Simulation summary

Compound  Space group  Case  Theory  Remark  Result  measured
C4F4S3  P-1  -  HSE06+D3(BJ)  doubtful  effective mass of electrons 3.05 mₑ  -
VNiAs  Pnma  -  r2SCAN  -  D(E) averaged from about 0.4 eV below to about 0.4 eV above E_F 0.657 states/eV per atom  -
rhombohedral V₅Ga₂C₃  R3̄m, No. 166  -  r2SCAN  -  D(E) averaged from about 0.2 eV below to about 0.2 eV above E_F 0.507 states/eV per atom  -
monoclinic TiSn₂S₅Se  Cm, No. 8  -  HSE06+D3  -  calculated electronic band gap 1.0 eV  -
Tl3MnCl5  I4/mcm  -  PBEsol  -  minimum optical phonon frequency ω_min at the Γ point (imaginary modes negative) -36.47 cm⁻¹  -
TaW2Mo5  P42/mmc  -  r2SCAN  -  D(E) averaged from about 0.4 eV below to about 0.4 eV above E_F 0.455 states/eV per atom; total energy with respect to the I4/mmm-ordered phase 0.262 meV atom⁻¹  -
Ni5Ag4  I4/m  -  SevenNet-l3i5 (machine-learned potential)  -  minimum optical phonon frequency ω_min at the Γ point (imaginary modes negative) -27.27 cm⁻¹  -
orthorhombic carbon dioxide  Pnma, No. 62  relaxed from Pnma  SCAN+rVV10  -  average volume per atom 13 Å^3/atom  CO2 (Pa-3): volume = 14.82 Å³/atom (150 K, diffraction)
monoclinic PtCoGa  C2/m, No. 12  -  TM  doubtful: it includes the strain energy of another functional's geometry  E_f -0.4 eV/atom  -
orthorhombic GaVS₄  Pnc2, No. 30  -  PBEsol  -  minimum optical phonon frequency ω_min at the Γ point (imaginary modes negative) 74.68 cm⁻¹  -
rhombohedral Ga₄Al₃As₇  R3, No. 146  at 6 GPa  vdW-DF-C09  doubtful: the result may owe much to the strain of another method's geometry  calculated smallest direct gap 1.682 eV  -
copper(II) molybdate-III  -  (001) plane strained biaxially by +1%  r2SCAN  -  total magnetic moment per atom 0.2 μ_B/atom  -